Simulation summary

r2SCAN run on ordered Ga0.5Al0.5N (Pmc21) finished: bulk modulus = 204 GPa
r2SCAN+rVV10 run on Ba2SiTe4 (P21/m) finished: bulk modulus = 26 GPa
PBEsol run on VIrBe4 (F-43m) finished: bulk modulus = 209 GPa
r2SCAN run on Co4MnS8 (F-43m) finished: bulk modulus = 81 GPa
r2SCAN+rVV10 run on half-Heusler titanium nickel tin finished: bulk modulus = 141 GPa [experiment: bulk modulus = 124.9 GPa]
r2SCAN+U run on Gd3CuO6 (Ia-3) finished: bulk modulus = 126 GPa
r2SCAN+rVV10 run on stannite-type CuZn2GaSe4 finished: bulk modulus = 70 GPa
r2SCAN run on Tl3Ca4O9 (C2/m) finished: bulk modulus = 112 GPa
r2SCAN+U run on Ni2V2O7 (P21/c) finished: bulk modulus = 116 GPa
r2SCAN run on S phase (MgCuAl2) finished: bulk modulus = 87 GPa
r2SCAN+U run on SnV3O9 (Cc) finished: bulk modulus = 40 GPa
r2SCAN+rVV10 run on NaZn2InTe4 (I-4) finished: bulk modulus = 39 GPa
r2SCAN run on Lu2CoGe2 (C2/m) finished: bulk modulus = 103 GPa
r2SCAN run on Ho2MgTiO6 (P21/c) finished: bulk modulus = 183 GPa
r2SCAN+rVV10 run on MoTeSe (P-3m1) finished: bulk modulus = 42 GPa
PBEsol run on LaMg2P2 (P-3m1) finished: bulk modulus = 74 GPa
r2SCAN+rVV10 run on SrPt3O6 (Cmmm) finished: bulk modulus = 208 GPa
r2SCAN run on CaIr2Ga2 (P4/nmm) finished: bulk modulus = 133 GPa
r2SCAN run on HfMoP (P4/nmm) finished: bulk modulus = 157 GPa
r2SCAN+U run on Cu6Mn9O20 (P-1) finished: bulk modulus = 163 GPa
r2SCAN run on Sr2Au5Zn5 (Pmmm) finished: bulk modulus = 85 GPa
r2SCAN run on Ti4GeN2 (Cmcm) finished: bulk modulus = 201 GPa
r2SCAN run on SrCo2B2 (I4/mmm) finished: bulk modulus = 110 GPa
r2SCAN run on SrTiSi2O7 (Cmcm) finished: bulk modulus = 105 GPa
r2SCAN+rVV10 run on 2H-LiNbSe2 finished: bulk modulus = 75 GPa
r2SCAN run on chalcopyrite silver aluminum selenide finished: bulk modulus = 59 GPa
r2SCAN+rVV10 run on BaRhPb (Pnma) finished: bulk modulus = 61 GPa
r2SCAN+U run on ZnNiP4O12 (C2/c) finished: bulk modulus = 72 GPa
r2SCAN run on In4SbS8 (Cm) finished: bulk modulus = 24 GPa
r2SCAN run on Y2Fe2Ni15 (R-3m) finished: bulk modulus = 170 GPa
r2SCAN+U+rVV10 run on Li4Co3Ti3Sb2O16 (Cm) finished: bulk modulus = 145 GPa
r2SCAN run on Ba2Zn2As3 (C2/m) finished: bulk modulus = 48 GPa